rVV10 gives orthorhombic TaNbF$_8$ [Cmmm, #65] (remark: doubtful: it relaxed to a cell whose proportions differ from the given one's by over 8%) a K$_0$ of 50 GPa.
PBEsol gives trigonal RbSnSb [P3m1, #156] a K$_0$ of 23 GPa.
PBEsol gives rhombohedral AgLaTe$_2$ [R$\bar{3}$m, #166] a K$_0$ of 52 GPa.
PBEsol gives orthorhombic barium yttrium oxide (BaY$_2$O$_4$) [Cmcm, #63] a K$_0$ of 124 GPa.
LDA gives hexagonal RbZnP [P6$_3$/mmc, #194] a K$_0$ of 45 GPa.
HSEsol gives tetragonal YCuGa$_5$ [P4/mmm, #123] a K$_0$ of 84 GPa.
MACE-MPA-0 (machine-learned potential) gives tetragonal Ti$_4$RhIn [P4/mmm, #123] a K$_0$ of 126 GPa.
PBEsol predicts that CsNaTe [P-6m2] has a K$_0$ of 15 GPa.
PBEsol predicts that rhombohedral Fe$_2$Mn$_2$Al [R$\bar{3}$m, #166] has a K$_0$ of 218 GPa.
PBEsol predicts that tetragonal LiIr$_2$Ge$_2$ [I4/mmm, #139] has a K$_0$ of 130 GPa.
PBEsol gives monoclinic KGaSe$_2$ [C2/c, #15] a K$_0$ of 16 GPa.
PET-OMAD-S (machine-learned potential) gives rhombohedral copper indium telluride (CuInTe$_2$) [R3m, #160] a K$_0$ of 46 GPa. When CuInTe2 (I-42d) is measured, the bulk modulus is 36 GPa.
PBEsol predicts that trigonal ScInN$_2$ [P3m1, #156] has a K$_0$ of 140 GPa.
PET-OMat-S (machine-learned potential) predicts that tetragonal CuAl$_3$As$_2$Se$_2$ [P$\bar{4}$m2, #115] has a K$_0$ of 65 GPa.
PET-OMat-S (machine-learned potential) gives rhombohedral Ge$_5$S$_2$Se$_2$Te [R3m, #160] a K$_0$ of 34 GPa.
PBEsol gives AgTlSnCl3F3 [P1] a K$_0$ of 12 GPa.